Formula; Symmetry; Case; observed; Method; Remark; Result
LaTiSi; P4/nmm; -; -; DFT-HSE06; -; density of states within about 0.2 eV of the Fermi level 0.906 states/eV per atom
Co2CrTe4; P-42m; -; -; rVV10; not the ground state; lowest optical phonon at the zone centre (negative if imaginary) 46.14 cm⁻¹
lonsdaleite (C); P63/mmc; -; volume = 5.66 Å³/atom (diffraction); DFT-PBEsol; -; volume 5.6 Å³ per atom
PtCdAg2; P-6m2; -; -; SOGGA; -; "density of states within about 0.2 eV of the Fermi level 0.365 states/eV per atom; mean Fermi velocity 8.709 10⁵ m/s; Drude plasma energy (mean over directions) 6.743 eV; Drude plasma energy (in the basal plane) 7.330 eV; Drude plasma energy (along c) 5.380 eV; resistivity times mean free path, ρλ (mean over directions) 9.929 10⁻¹⁶ Ω m²"
Zn5Al2S8; I-4m2; -; -; DFT-PBEsol; -; static dielectric constant 8.9
ordered Mg0.2Zn0.8O; I4/mmm; (100) in-plane biaxial strain of +0.75%; -; DFT-PBEsol; -; "energy relative to the unstrained cell 0.968 meV/atom; mean in-plane stress, positive in tension 2.353 GPa"
AgAl5; P-62m; -; -; DFT-PBEsol; -; "density of states within about 0.2 eV of the Fermi level 0.410 states/eV per atom; Drude plasma energy (mean over directions) 9.820 eV; Drude plasma energy (in the basal plane) 9.158 eV; Drude plasma energy (along c) 11.03 eV; resistivity times mean free path, ρλ (mean over directions) 6.494 10⁻¹⁶ Ω m²; resistivity times mean free path, ρλ (in the basal plane) 7.268 10⁻¹⁶ Ω m²"
half-Heusler LaPdBi; -; -; -; RPA@r²SCAN; -; formation energy -1.07 eV per atom
ScZrN; P-6m2; -; -; DFT-r2SCAN; -; phonon-limited resistivity at 300 K 44.9 μΩ cm
BaSrPtGa; R3m; -; -; MACE-MPA-0 (machine-learned potential); without LO-TO splitting; highest zone-center phonon 152 cm⁻¹
Be2SSe; P-4m2; at 1.5 GPa; -; PET-OMat-S+D3(BJ) (machine-learned potential); without LO-TO splitting; highest zone-center phonon 651 cm⁻¹
ScAu4Al; F-43m; -; -; WC; -; bulk modulus 132 GPa